Ag2LiMnO3 in P42/mnm, tetragonal | PBE+U | E_form -1.19 eV atom⁻¹
AlO3Y in P3m1, trigonal | MS2 | hole effective mass mh* harmonically averaged over directions 1.326 m0
O6Pb2SnTi in P4/mmm, tetragonal | CHGNet 0.3.0 (machine-learned potential) | cell volume per atom 13.3 Å³/atom
Sn2C3Si3 in Cm | r2SCAN | lattice constant a 11.42 Å | b lattice parameter 3.471 Å | cell parameter along the c axis 6.239 Å | ρ 4.841 g/cc | average distance from each atom to its closest neighbor 1.913 Å | lattice parameter β (conventional cell) 97.28 °
FeInO3 in Pm-3m, cubic | PBE+U | net magnetic moment μ 0.88 μB/atom
Ge3Mn4Si in R3, rhombohedral, +1.5% biaxial strain in the (11-20) plane | PBE | computed energy band gap 0.00 eV
zinc-blende gallium arsenide in F-43m, cubic | PET-MAD-S 1.6 (machine-learned potential) | calculated Vickers hardness (empirical relation) 6.155 GPa | longitudinal acoustic velocity (polycrystalline average) 4.718 km/s | transverse acoustic velocity vT in polycrystalline form 2.784 km/s | θD from elastic constants 323.7 K [measured: Knoop hardness = 7.35 GPa (Knoop microindentation), longitudinal speed of sound = 5.09 km/s (298 K), transverse speed of sound = 3.35 km/s (300 K), Debye temperature = 360 K (zinc blende, calorimetric)]
Ge2InSbTe5 in Cm, monoclinic, +1.5% biaxial strain in the (100) plane | PBE | strain energy 2.500 meV/atom | average in-plane stress (tensile positive) 0.829 GPa
α-cristobalite silica in P41212, tetragonal, +1% biaxial strain in the (110) plane | LDA | cell volume per atom 14.2 Å³/atom [measured: unstrained SiO2 (P41212): volume = 14.27 Å³/atom (diffraction)]
CuO6Zn5 in P3m1, trigonal | PBEsol | maximum spin magnetic moment on a single atom 0.232 Bohr magnetons
InPS4 in I-4, tetragonal, +1% uniaxial strain along [100] | PBE (remark: without LO-TO splitting) | highest-frequency Γ mode without LO–TO splitting 526 cm^-1
CoFeNi2 in R3m, rhombohedral | MACE-MPA-0 (machine-learned potential) | cell volume per atom 11.4 Å³/atom
TaNb3W4Mo4 in Cm, +3% uniaxial strain along [100] | PBE | cell volume per atom 16.8 Å³/atom
HfSe6TaV in P3m1, trigonal | optB88-vdW (remark: doubtful: it includes the strain energy of another functional's geometry) | E_form -0.94 eV atom⁻¹
SiSn in Imm2, orthorhombic | PBE | cell volume per atom 27.8 Å³/atom
tetragonal molybdenum dioxide | SCAN | net magnetic moment μ 0.67 μB/atom
AsClFe2, nanosheet, -1.6% uniaxial strain along a shortest lattice vector | PBEsol | DOS within ~0.2 eV of EF 0.475 states/eV per atom | spin polarization ratio near the Fermi energy 38.36 % | maximum spin magnetic moment on a single atom 2.360 Bohr magnetons | strain energy -0.363 meV/atom | uniaxial stress as force per unit width (positive for tension) 0.194 N/m
GaInSSe in P-6m2, hexagonal, -2% uniaxial strain along [1-100] | PBE+D3(BJ) | lattice constant a 3.755 Å | cell parameter along the c axis 16.18 Å | ρ 4.905 g/cc | average distance from each atom to its closest neighbor 2.495 Å | smallest first-neighbour distance of indium 2.604 Å | longest In–X distance (X = first-shell neighbor) 2.776 Å
L12-ordered Fe3Pd | PBEsol | lattice constant a 3.670 Å | ρ 9.201 g/cc | average distance from each atom to its closest neighbor 2.595 Å [measured: a = 3.818 Å (diffraction)]
C2Pb3Si in P3m1, trigonal, at 3 GPa | PBEsol | DOS within ~0.2 eV of EF 0.355 states/eV per atom
HfO8TiZr2 in I-42m, tetragonal | PBEsol | E_form -3.41 eV atom⁻¹
hexagonal cobalt(II) sulfide, on the lattice of CrS | LDA | DOS within ~0.2 eV of EF 0.705 states/eV per atom | Fermi velocity averaged over the Fermi surface 2.816 10⁵ m/s
In2ScAl2N5 in R3m, on the lattice of In2GaAl2N5 | rVV10 | computed energy band gap 1.04 eV
AlCu2InSe4 in P-3m1, trigonal | PBE | E_form -0.36 eV atom⁻¹
Ge2MgO5Sn in P3m1, trigonal | LDA (remark: doubtful: it relaxed to a cell whose proportions differ from the given one's by over 8%) | computed smallest valence-to-conduction band gap at the same k-point 0.417 eV
CoMnPt2 in P3m1, trigonal | PBEsol (remark: not the ground state; doubtful) | DOS within ~0.2 eV of EF 1.176 states/eV per atom | spin polarization ratio near the Fermi energy 11.18 %
magnesium germanium nitride (MgGeN2) in R3m, rhombohedral, at 5 GPa | PBE | cell volume per atom 11.9 Å³/atom
CsNa3S2 in C2/m, monoclinic | PBEsol | average first-shell bond length around the Na site 3.001 Å
Rh6TaW in P4/mmm, tetragonal | PBEsol | DOS within ~0.2 eV of EF 0.584 states/eV per atom
Al2As2Ga3Sb3 in R3m, rhombohedral | PBE | cell volume per atom 27.3 Å³/atom
KO3RbSn2 in R-3m, rhombohedral, +1.6% biaxial strain in the (0001) plane | PBE+D3(BJ) | cell volume per atom 23.6 Å³/atom
AgAl in P-6m2, hexagonal, +2.4% uniaxial strain along [0001] | SCAN | Fermi velocity averaged over the Fermi surface 10.04 10⁵ m/s